DFT results

## tetragonal MgSn3O4 (space group I4mm), neutral Mg_Sn center (site 2 of 2), supercell size: 32 atoms
HSEsol results
calculated max. energy gap near EF: 2.054 eV
calculated gap between the highest occupied and lowest unoccupied levels: 2.054 eV

## orthorhombic InGaAlP3 (space group C222_1), (110)-oriented surface, thickness t = 10.6 Å
PBEsol results
electron affinity χ: 4.37 eV

## fcc Ru, (311)-oriented surface, thickness t = 6.9 Å
PBE results
density of states within about 0.2 eV of the Fermi energy: 1.538 states/eV per atom

## GaAlPSb (space group P3m1)
PET-OMat-S (machine-learned potential) results
E_f: -0.22 eV/atom

## Cd4SeS3 (space group P-43m)
PBEsol results
bulk modulus B0: 59 GPa

## ilmenite CdSnO3 (space group R-3), (0001)-oriented surface, thickness t = 10.0 Å
PBE results
remark: doubtful: it includes the strain energy of another functional's geometry
surface energy: 0.50 J/m²

## hexagonal MgS (space group P6_3mc), Sb_S center (site 3 of 4), Sb doping level: 3.12%
HSE06 results
calculated max. energy gap near EF: 1.863 eV
calculated gap between the highest occupied and lowest unoccupied levels: 0.000 eV

## FeB-type HfSi
PBEsol results
length of lattice vector a: 6.842 Å
unit-cell parameter b: 3.765 Å
c-axis length: 5.210 Å
ρ_calc: 10.22 g/cm^3
average nearest-neighbor distance: 2.572 Å
shortest interatomic distance: 2.455 Å
experiment: a = 6.889, b = 3.772, c = 5.223 Å (diffraction, on the paper's own axes), density 10.28 g/cm³ (X-ray)

## monoclinic HfMoAs4 (space group Cm), (010)-oriented surface, thickness t = 6.7 Å
MACE-MPA-0 (machine-learned potential) results
surface energy: 1.28 J/m²

## Re3Ir (space group I4/mmm), neutral Re vacancy (site 2 of 2), 32-atom cell
r²SCAN results
density of states within about 0.4 eV of the Fermi energy: 0.750 states/eV per atom

## triclinic CuIn2Al3O8 (space group P1), Sn_In center (site 2 of 2), sublattice concentration 1/4
r²SCAN results
density of states within about 0.4 eV of the Fermi energy: 0.048 states/eV per atom

## pilsenite (Bi4Te3) (space group R-3m), P substituting for Te (6-fold site), 8.33% P
PBE+D3(BJ) results
remark: doubtful
c-axis length: 41.43 Å

## LiCuClBr (space group P3m1), (11-20) surface, 15.5 Å film
HSE06 results
electron affinity χ: 2.61 eV

## Fe2Ni3, (100) film, parent-cubic {211} orientation, thickness of about 7 Å, with replacement of the outermost iron by manganese
PBE results
calculated band gap Eg: 0.00 eV

## ScP (space group P63/mmc), (11-20) surface, 3.7 Å film
r²SCAN results
ionization potential (IP): 5.51 eV

## Pb2MoWO8 (space group I-4)
PBE results
ρ_calc: 7.280 g/cm^3
average nearest-neighbor distance: 1.937 Å
length of lattice vector a: 5.524 Å
c-axis length: 12.29 Å
average nearest-neighbor distance around W (CN = 4): 1.799 Å
average nearest-neighbor distance around Mo (CN = 4): 1.787 Å
experiment: PbMo0.5W0.5O4 (alloy, tungstenian wulfenite (chillagite), I41/a): density 7.5 g/cm³ (single crystal, natural mineral, specific gravity, W:Mo about 1:1)

## β-Sn3N4
PBEsol results
remark: doubtful: the gap is so narrow that the bands may be crossed or inverted
calculated band gap Eg: 0.13 eV
experiment: Sn3N4 (Fd-3m): band gap 1.6 eV (powder, soft X-ray absorption and emission spectroscopy)

## tetragonal Hf2SnSiO8 (space group I-4m2)
PBE results
mh* (harmonic average over directions): 3.195 m_e

## tetragonal MgSc2Ga2 (space group P4/mbm), (100)-oriented surface, thickness t = 7.2 Å
PBEsol results
surface energy: 1.58 J/m²

## HfNb2Mo3N6 (space group P-62m)
LDA results
calculated band gap Eg: 0.00 eV

## tetragonal ZrCuSiP (space group P4/nmm), (100)-oriented surface, thickness t = 3.6 Å
PBEsol results
remark: doubtful
density of states within about 0.2 eV of the Fermi energy: 0.368 states/eV per atom

## rhombohedral SnSb2Te4 (space group R-3m), sheet, thickness 1 layer
rev-vdW-DF2 results
ionization potential (IP): 5.07 eV

## monoclinic Ag2Al3 (space group C2/m), (001)-oriented surface, thickness t = 15.0 Å
r²SCAN results
density of states within about 0.2 eV of the Fermi energy: 0.374 states/eV per atom

## monoclinic Y2TaNbO8 (space group C2), neutral V_Nb center, supercell size: 48 atoms
PBEsol results
mean outward displacement of first-shell atoms from the defect site: 0.190 Å
largest atomic shift in the host crystal: 0.381 Å